Calculated properties

## ZrSnS4 (P-3m1)
rev-vdW-DF2 results
atomic volume: 22.7 Å^3/atom

## γ-TiCu, biaxially strained by -1% in the (100) plane
GGA-PBEsol results
atomic volume: 13.8 Å^3/atom
measured: unstrained TiCu (P4/nmm): volume 14.22 Å³/atom (diffraction)

## brookite TiO2 (Pbca), +1.5% uniaxial strain along [010]
PET-OMAD-S+D3(BJ) (machine-learned potential) results
atomic volume: 10.5 Å^3/atom
measured: unstrained TiO2 (Pbca): volume 10.72 Å³/atom (diffraction)

## wurtzite MgO (P63mc), +1% biaxial strain in the (11-20) plane
GGA-PBEsol results
atomic volume: 11.9 Å^3/atom
measured: unstrained MgO (Fm-3m): volume 9.35 Å³/atom (300 K, diffraction)

## Si5CGe4 (I-4m2), biaxially strained by +1% in the (001) plane
PET-OMAD-S (machine-learned potential) results
atomic volume: 18.8 Å^3/atom

## CaCd2Sb2 (P-3m1)
PBE+D3(BJ) results
atomic volume: 28.2 Å^3/atom
measured: volume 28.44 Å³/atom (diffraction)

## pyrochlore Lu2V2O7
PBE+U results
atomic volume: 11.3 Å^3/atom

## Li2GaAlO4 (Pc)
GGA-PBEsol results
atomic volume: 10.5 Å^3/atom

## V3Pb (P6_3/mmc), biaxially strained by -1% in the (0001) plane
r²SCAN results
atomic volume: 15.9 Å^3/atom
measured: unstrained V3Pb (Pm-3n): volume 15.04 Å³/atom (diffraction)

## PtPdSi2 (Pmc2_1)
rev-vdW-DF2 results
atomic volume: 15.2 Å^3/atom

## YAlN2 (R-3m)
TPSS results
atomic volume: 11.5 Å^3/atom

## Er2Co17B3 (R-3m)
GGA-PBE results
atomic volume: 11.8 Å^3/atom

## TiAlN2 (P4/mmm)
MACE-MPA-0 (machine-learned potential) results
atomic volume: 9.2 Å^3/atom

## HfWO5 (Pmn2_1), uniaxial strain ε = -3.6% along [100]
PET-OMat-S (machine-learned potential) results
atomic volume: 14.4 Å^3/atom

## HfSn3Se8 (P-3m1)
CHGNet 0.3.0+D3(BJ) (machine-learned potential) results
atomic volume: 24.7 Å^3/atom

## rock-salt NbC
GGA-PBE results
atomic volume: 11.3 Å^3/atom
measured: volume 11.16 Å³/atom (diffraction)

## La2O2Te (I4/mmm), biaxially strained by -2% in the (001) plane
GGA-PBE results
atomic volume: 22.0 Å^3/atom
measured: unstrained La2O2Te (I4/mmm): volume 22.26 Å³/atom (diffraction)

## In2GeSiO7 (Cm), biaxially strained by +1.2% in the (001) plane
GGA-PBEsol results
atomic volume: 12.6 Å^3/atom

## Li3Ag (I4/mmm)
r²SCAN results
atomic volume: 16.7 Å^3/atom

## WMo4 (R-3m)
GGA-PBEsol results
atomic volume: 15.8 Å^3/atom

## PtPdTe2Se2 (Pm), pressurized to 1.5 GPa
GGA-PBE results
atomic volume: 22.4 Å^3/atom

## BiRuO3 (R3c), -1.2% uniaxial strain along [0001]
r²SCAN results
atomic volume: 12.1 Å^3/atom

## Pb2Cd3S4Se (Imm2)
GGA-PBE results
atomic volume: 30.9 Å^3/atom

## Ge3Si3N8 (P-6), uniaxial strain ε = -1.5% along [1-100]
PET-OMat-S (machine-learned potential) results
atomic volume: 11.5 Å^3/atom

## rutile SnO2 (P4_2/mnm), biaxially strained by +1.6% in the (001) plane
rigid-ion Morse (force field) results
atomic volume: 12.2 Å^3/atom
measured: unstrained SnO2 (P42/mnm): volume 11.91 Å³/atom (diffraction)

## HfZrO4 (Pmmn)
PET-OMAD-S+D3(BJ) (machine-learned potential) results
atomic volume: 10.8 Å^3/atom

## In4S5Se (C2)
GGA-PBE results
atomic volume: 23.4 Å^3/atom

## InNaO (P4/mmm), biaxially strained by +1% in the (001) plane
PET-OMat-S (machine-learned potential) results
atomic volume: 17.7 Å^3/atom

## GaAl2N3 (P3m1), uniaxial strain ε = +1% along [0001]
GGA-PBE results
atomic volume: 11.3 Å^3/atom

## Ca3ScNiO6 (R-3c)
PBE+U results
atomic volume: 12.1 Å^3/atom

## AuInSn3 (Cc), biaxially strained by -0.5% in the (100) plane
PET-MAD-S 1.6 (machine-learned potential) results
atomic volume: 25.1 Å^3/atom

## AgCuBr2 (R3m), uniaxial strain ε = +0.75% along [0001]
revPBE results
atomic volume: 29.0 Å^3/atom